1. Nb2MoC3 in P-3m1: r2SCAN ⟨γ⟩_Wulff 1.35 J/m², dominant facet family's share of the equilibrium crystal shape (ECS) area 100 %, flatness of the Wulff polyhedron 1, degree of elongation of the equilibrium particle shape 1, sphericity of the Wulff shape 0.81, formation energy ΔEf for a 5 nm crystallite -0.232 eV/atom
2. Hf2Ni2InSb in I-42d, neutral v_Ni defect, nickel-rich environment: r2SCAN defect formation enthalpy ΔHf 2.24 eV
3. Li2Y14IrO14I7Br12 in P-1, Ca on Y's site: r²SCAN, against HSE06's band edges acceptor transition level relative to the valence band maximum 0.50 eV, distance of the deepest charge transition level from the closer band edge 0.50 eV, peak position of the acceptor luminescence band 1.19 eV, classical barrier for nonradiative carrier capture 0.70 eV
4. Hf3Zr4Pd4 in P4/nmm: PBEsol net magnetic moment μ 0.00 μ_B/atom
5. Mo2B9P13 in R3m: r2SCAN G 146 GPa, Young's modulus E 337 GPa
6. CuZnAl2Si3BN8 in P-4: HSE06 computed smallest direct gap 4.15 eV, ρ 4.32 g/cc
7. Ti2Ru4SnSi in P4/mmm, (001) facet: r2SCAN (remark: may be polar) surface energy σ 2.60 J/m²
8. Cu2Si2O5 in P2_1/c: r²SCAN+U+rVV10 ρ 3.47 g/cc, energy above the convex hull of competing phases 87 meV/atom
9. Si39C41 in P1: r2SCAN ρ 3.23 g/cc, energy above the convex hull of competing phases 41 meV/atom, cohesive energy of the solid 6.43 eV/atom
10. Li2CdSnS4 in P2_1: r²SCAN+rVV10 average volume per atom 23.2 Å3/atom; vs observed: Li2CdSnS4 (Pmn21): volume = 22.48 Å³/atom (296 K, diffraction)
11. CoSnTe in Pbca: r2SCAN G 68 GPa, Young's modulus E 164 GPa
12. Hf2PdPtAlSb in R3m: r2SCAN ρ 10.98 g/cc, energy above the convex hull of competing phases -27 meV/atom, cohesive energy of the solid 5.76 eV/atom
13. Ti5MoGa3 in P6_3/mcm: r2SCAN bulk modulus B 134 GPa
14. BaSrScWO5N in Imm2, (110) facet: r2SCAN surface energy σ 1.26 J/m²
15. Hf6Sn3C4 in P-6m2: r2SCAN average volume per atom 16.6 Å3/atom
16. BaLaY4O8 in Pmc2_1: r2SCAN ρ 5.95 g/cc, energy above the convex hull of competing phases 67 meV/atom, cohesive energy of the solid 6.79 eV/atom, N(EF) 0.11 per eV per atom